Ca2Cu4SiAs3 (P-4m2) by DFT (PBEsol) => calculated band gap E_g 0.0 eV
Zr3TiWSi3 (P-6c2), Zr-site Sc (Sc(Zr)), sublattice concentration 1/12 by r2SCAN meta-GGA => density of states within about 0.4 eV of the Fermi energy 0.524 states/eV per atom
(100) Y2Zn2Al surface (P4/mbm), slab thickness = 13.8 Å by HSE06 hybrid DFT => calculated band gap E_g 0.0 eV
ordered Sn0.2Ge0.6Si0.2 (P1), neutral missing Ge atom (v(Ge)) (next to 4 Sn), 30-atom supercell, elemental reference states by AM05 (remark: doubtful: it includes the strain energy of another functional's geometry) => formation energy 0.7 eV
V3Mo5N8 (P-3m1), neutral missing Mo atom (Va(Mo)) (site 2 of 3), 32-atom supercell, elemental reference states by r2SCAN meta-GGA => formation energy 1.1 eV
ordered Mg0.25Cd0.125Hg0.125Zn0.5Te (Amm2) by MS2 (remark: doubtful: it includes the strain energy of another functional's geometry) => alloy formation enthalpy from the I-42m parent compounds MgCdZn2Te4 and MgHgZn2Te4 0.067 meV atom⁻¹
(11-20) CoNiCu2 surface (R3m), slab thickness = 6.2 Å by DFT-LDA => work function 4.5 eV
(010) CoPt5 surface (Cmmm), slab thickness = 17.4 Å by DFT-LDA (remark: doubtful: it includes the strain energy of another functional's geometry) => specific surface energy 2.3 J m⁻²
w-BAs by r2SCAN meta-GGA => atomic volume 14 A^3/atom; vs expt.: BAs (F-43m): volume = 13.63 Å³/atom (diffraction)
PdNiCu2 (R-3m), (11-20) surface, 5.2 Å film by HSEsol => magnetization M 0.2 Bohr magnetons per atom
(0001) Fe3Pt surface (P6_3/mmc), slab thickness = 10.6 Å by MEAM (force field) => specific surface energy 2.3 J m⁻²
ordered Sn0.5Ge0.5S0.5Se0.5 (Pm), neutral missing S atom (v(S)) (site 4 of 4), 32-atom supercell, elemental reference states by rev-vdW-DF2 (remark: doubtful) => formation energy 1.7 eV